Simulation summary

When Cd4Mg3ZnTe8 in I-4m2 (at 1.5 GPa) is calculated with DFT (PBEsol), the computed minimum direct band gap is 1.295 eV. When Al5P2As3 in Imm2 (on the lattice of Ga5P2As3) is calculated with PBE0, the computed minimum direct band gap is 2.675 eV. When MgCdZn2O4 in Pm (+1% uniaxial strain along [001]) is calculated with HSE06@PBE, the computed minimum direct band gap is 2.384 eV. When Ru4Ge3C in R3 is calculated with GW (G₀W₀@PBE) (remark: doubtful: the step to a band edge, which was taken from another method's bands, may not hold here), the computed minimum direct band gap is 0.214 eV. We ran DFT-LDA on SrAl2ZrO6 in R32 and found that its computed minimum direct band gap is 3.509 eV. When SnGeSiS6 in Cc (-3% biaxial strain in the (001) plane, other dimensions held) is calculated with HSE06@PBE, the computed minimum direct band gap is 2.891 eV. When SnGe2S2O4 in P1 is calculated with PBE+U, the computed minimum direct band gap is 1.426 eV. We ran HSE06 hybrid DFT on ScLaO3 in R3c and found that its computed minimum direct band gap is 5.960 eV. Measurements on ScLaO3 (Pnma) find a band gap of 6.0 eV (onset of optical conductivity).